First-principles data

Within DFT-PBEsol, trigonal Ba₂GeVS₆ (space group No. 164) is found to have a magnetization M of 0.10 μB per atom.
orthorhombic Fe₃Mn₂O₈ (space group No. 64) was studied in DFT-r2SCAN, where its magnetization M equals 0.61 μB per atom.
Within DFT-PBEsol, cubic iron indium sulfide (space group No. 227) (+1.2% uniaxial strain along [001]) is found to have a magnetization M of 0.57 μB per atom.
ThMn2Si2 (space group I4/mmm) was studied in AM05 (remark: not the ground state), where its magnetization M equals 0.69 μB per atom.
tetragonal VHfSe₄ (space group No. 123) was studied in DFT (LDA), where its magnetization M equals 0.32 μB per atom.
monoclinic Cu₄Ni₃ (space group No. 12) (+1.5% uniaxial strain along [010]) was studied in DFT-PBE, where its magnetization M equals 0.04 μB per atom.
K2MnS2 (space group Ibam) was studied in DFT-PBEsol (remark: not the ground state), where its magnetization M equals 1.00 μB per atom.
tetragonal Sn₃PbNi₁₂ (space group No. 123) was studied in DFT-PBE, where its magnetization M equals 0.00 μB per atom.
Within DFT-PBEsol, tetragonal RuZrPb₂O₆ (space group No. 99) (at 7.5 GPa) (remark: doubtful) is found to have a magnetization M of 0.09 μB per atom.
monoclinic Cr₈NaK₂O₁₇ (space group No. 8) was studied in PBE+U, where its magnetization M equals 0.61 μB per atom.
Within DFT-PBEsol, tetragonal NiCoMn₂ (space group No. 123) (+1.2% shear strain between [100] and [001]) is found to have a magnetization M of 2.16 μB per atom.
Within DFT-PBE, rhombohedral BiTi₄NaO₈ (space group No. 160) is found to have a magnetization M of 0.15 μB per atom.
Within DFT (LDA), tetragonal Pt₂Co₃Fe₅ (space group No. 123) is found to have a magnetization M of 1.84 μB per atom.
cubic GdRb₃F₆ (space group No. 225) was studied in PBE+U, where its magnetization M equals 0.70 μB per atom.
MnSe2O6 (space group P21/c) was studied in DFT-PBEsol, where its magnetization M equals 0.33 μB per atom.
A two-dimensional structure of chromium(III) chloride was studied in DFT-PBEsol, where its magnetization M equals 0.75 μB per atom.
cubic Cr₂ZnSe₄ (space group No. 227) (-2.4% uniaxial strain along [111], other dimensions held) was studied in DFT-PBE, where its magnetization M equals 0.85 μB per atom. Measurements on unstrained Cr2ZnSe4 (spinel, Fd-3m) find a saturation moment per atom of 0.8571 μB (2 K, magnetisation).
cubic CrTi₃N₄ (space group No. 221) was studied in DFT-HSE06, where its magnetization M equals 0.32 μB per atom.
A two-dimensional structure of VHfS₄ was studied in DFT (LDA), where its magnetization M equals 0.16 μB per atom.
Within DFT-PBEsol, FeCoPt2 (space group Cmmm) is found to have a magnetization M of 1.39 μB per atom.
Mn6Pt5Cu (space group Pmmm) (-1.6% biaxial strain in the (010) plane) was studied in DFT-PBE, where its magnetization M equals 2.11 μB per atom.
α-Fe2O3 (space group R-3c) (spins alternating (10-10) planes) was studied in DFT-HSE06, where its magnetization M equals 0.00 μB per atom. In experiments on Fe2O3 (α (hematite), R-3c), the saturation moment per atom is 0.002 μB (in a saturating field, along perpendicular to [111], weak ferromagnetic moment of canted antiferromagnet).
Within PW91, monoclinic CrTi₂N₃ (space group No. 15) is found to have a magnetization M of 0.25 μB per atom.
Within DFT (LDA), tetragonal VTiO₄ (space group No. 119) (at 12 GPa) is found to have a magnetization M of 0.13 μB per atom.